First-principles data

formula	space group	system	theory	remark	result	expt.
Ca2 Hf1 Ir3(10-10) surface	P63/mmc	9.8 Å film	vdW-DF-C09	doubtful	electronic DOS in a window of about ±0.2 eV centered on the Fermi energy 0.650 states/eV per atom	-
ordered W0.5Mo0.5SSe	P2/m	2D form, 1 layer	HSE06+D3	-	computed energy gap 2.19 eV	W0.5Mo0.5SSe (alloy, P63/mmc): optical gap 1.74 eV (nanostructure, UV-Vis absorbance)
Al1 Co5 Mo1 Ta1	Amm2	neutral Al(Co) center (site 3 of 3), 32-atom cell, from the pure elements	r2SCAN+rVV10	-	energy of formation -0.05 eV	-
Ag4 Mg1 Pd5	P4/mmm	-	vdW-DF-C09	doubtful: it includes the strain energy of another functional's geometry	heat of formation -0.17 eV atom⁻¹	-